Mn3Pd3Pt2Ni2 (P4mm) was studied in TM, where its spin polarisation in the vicinity of the Fermi level equals -10.62 % and its maximum local spin moment equals 3.806 μB.
Within PBEsol+DMFT, rhombohedral Cs4CrGeBr12 (R-3m) (+1.5% uniaxial strain along [0001]) is found to have a largest lasting magnetic moment of any d shell in the paramagnetic regime of 2.477 μB and a max. d-shell μ_inst of 2.829 μB.
Ba4SrCaN2Bi2 (Cmmm) was studied in AM05, where its formation energy per atom equals -1.0 eV atom⁻¹.
triclinic C15H15N3O2 (P-1) was studied in HSE06+D3(BJ) (remark: doubtful), where its m_e* equals 4.53 m_0.
monoclinic Ca2BiNbO6 (C2/m) was studied in r²SCAN, where its polycrystalline shear wave velocity equals 3.112 km s⁻¹ and its Debye temperature Θ_D from the average sound velocity equals 431.4 K.
tetragonal YMnNiGe2 (I-4m2) was studied in PBEsol+DMFT, where its calculated E_gap equals 0.0 eV.
A sheet of AmOBr (+1.5% biaxial strain in its plane) was studied in GGA-PBEsol, where its net spin moment equals 2.0 Bohr magnetons per atom.
SC16 GaAs (Pa-3) (+2% uniaxial strain along [110], other dimensions held) was studied in HSE, where its elastic strain energy equals 3.359 meV per atom and its tension-positive uniaxial stress equals 2.522 GPa.
BaCeCo2O6 (P4/mmm) was studied in SevenNet-l3i5 (machine-learned potential), where its lowest zone-center optical phonon frequency (negative if imaginary) equals -131.4 cm^-1.
orthorhombic Al4As3Sb (I2_12_12_1) was studied in MACE-MPA-0+D3(BJ) (machine-learned potential), where its polycrystalline longitudinal sound velocity equals 5.580 km s⁻¹, its polycrystalline shear wave velocity equals 2.848 km s⁻¹ and its Debye temperature Θ_D from the average sound velocity equals 329.4 K.
orthorhombic MoPd (Pmma) was studied in GGA-PBEsol, where its average volume per atom equals 15 Å³ per atom.
Within r²SCAN, Pb4HgTe5 (I4/mmm) (+1% biaxial strain in the (001) plane) is found to have an ε_⊥ (normal to the (001) plane) of -0.295 %.
InBAsSb (P4/mmm) was studied in LDA, where its formation energy per atom equals 0.8 eV atom⁻¹.
tetragonal Gd2CoAl4Ge2 (I4/mmm) was studied in GGA-PBEsol, where its unit-cell parameter a equals 4.103 Å, its c-axis lattice parameter equals 19.44 Å, its density ρ equals 6.357 g/cm3 and its avg. NN distance r_NN equals 2.613 Å. Measurements on it find a = 4.139, c = 19.543 Å (295 K, powder X-ray diffraction).
Pt2NiAg3 (C2/m) was studied in TASK, where its electronic density of states near the Fermi level (within about 0.2 eV) equals 0.526 states/eV per atom.
Within rVV10, orthorhombic C2N2Te (Cmce) is found to have an average volume per atom of 22 Å³ per atom.
cubic RhCu (Pm-3m) was studied in r²SCAN, where its average volume per atom equals 13 Å³ per atom.
Within r²SCAN, orthorhombic TaRuP (Pnma) (on the lattice of TaFeP) is found to have an electronic density of states near the Fermi level (within about 0.4 eV) of 0.249 states/eV per atom.
Within MACE-MPA-0 (machine-learned potential), Ba3CaRh2O8 (P-3m1) is found to have a lowest zone-center optical phonon frequency (negative if imaginary) of -156.9 cm^-1.
Within optPBE-vdW, tetragonal Ir3Co4Pt (P4mm) is found to have an average volume per atom of 13 Å³ per atom.
NbRuIr2 (P4/mmm) was studied in optB88-vdW (remark: without LO-TO splitting), where its ω_max(Γ) equals 182 cm^-1.
Within r2SCAN+D3(BJ), Bi2Te3-type In2Te3 (R-3m) (+2.25% uniaxial strain along [11-20]) is found to have an average volume per atom of 31 Å³ per atom. As measured, unstrained In2Te3 (F-43m) has a volume of 35.18 Å³/atom (diffraction).
Within HSE03+SOC, monoclinic Au2CuPd7Sn2 (Cm) is found to have a calculated E_gap of 0.0 eV.
Within r2SCAN-L, Rb2InGaAs2O (Cm) (at 3 GPa) is found to have a calculated E_gap of 1.4 eV.